[OFR2] Co2Pt4AuCu (P4mm), +3% biaxial strain in the (110) plane: magnetic moment = 0.61 μB per atom
[PBEsol] AlB2As3 (P63mc), on the lattice of AlB2P3: reflectance at 589 nm = 30.74 %, refractive index at 589 nm = 3.449, extinction coefficient at 589 nm = 0.356, refractive index at 193 nm = 1.915, extinction coefficient at 193 nm = 3.229
[HSE06] AlAsO4 (C2221): volume = 16.2 Å³ per atom; vs experimental value: AlAsO4 (P3121): volume = 13.68 Å³/atom (diffraction)
[r²SCAN] Zr4PbCdC2 (P-6m2): volume = 18.5 Å³ per atom
[r²SCAN] LaScAl2O6 (Imm2), -0.8% biaxial strain in the (001) plane: theoretical band gap = 4.13 eV
[PBEsol] MnCoNi2 (Pmmm): density of states within about 0.4 eV of the Fermi level = 1.276 states/eV per atom, largest spin moment on one atom = 2.845 μB
[r2SCAN+D4] C18H16O4S2 (P21/c), at 4 GPa (remark: doubtful): electron effective mass = 6.09 electron masses
[PBEsol] Rb2CaMgSb2 (P-4m2), +0.5% uniaxial strain along [001] (remark: doubtful): hole mass (harmonic mean over directions) = 0.811 m_e
[LDA] CdZn3Se4 (I-42m): volume = 22.7 Å³ per atom
[r²SCAN] In2Ga5PSb6 (R3m), at 0.5 GPa: change in volume = -0.943 %
[HSE06] Fe4MnPd3 (P4/mmm): magnetic moment = 2.20 μB per atom
[r2SCAN+rVV10+SOC] Mo6SnPb (P4/mmm): volume = 16.8 Å³ per atom
[HSE06] CsTaI3 (P63/mmc): theoretical band gap = 0.00 eV
[r²SCAN] Ru3Ni2Si5 (R-3m): volume = 12.0 Å³ per atom
[HSE06] phi-AgIn2 (I4/mcm), +0.75% uniaxial strain along [001]: volume = 22.7 Å³ per atom; vs experimental value: unstrained AgIn2 (I4/mcm): volume = 22.17 Å³/atom (diffraction)
[HSE06] LiNa2VSe4 (I-42m): formation energy = -0.97 eV per atom